Computed values

At the GLLB-SC level, β-CuCNS (space group R3m, rhombohedral) (biaxially strained by -3% in the (10-10) plane) shows a calculated bandgap of 3.85 eV. Measurements on unstrained CuCNS (beta, hexagonal (rhombohedral), R3m) find a band gap of 3.6 eV (powder, UV-visible absorption).

At the HISS level, ordered Hf0.5Zr0.5B2 (space group P6/mmm, hexagonal) ((10-10)-plane biaxial strain: -3%, cell clamped out of plane) shows a calculated bandgap of 0.00 eV.

According to LDA, C14H8Se2 (space group P2_1/c, monoclinic) (pressure: 1.5 GPa) has a calculated bandgap of 2.20 eV.

At the AM05+U+SOC level, VCsCl3 (space group P6_3/mmc, hexagonal) (remark: doubtful) shows a calculated bandgap of 1.54 eV.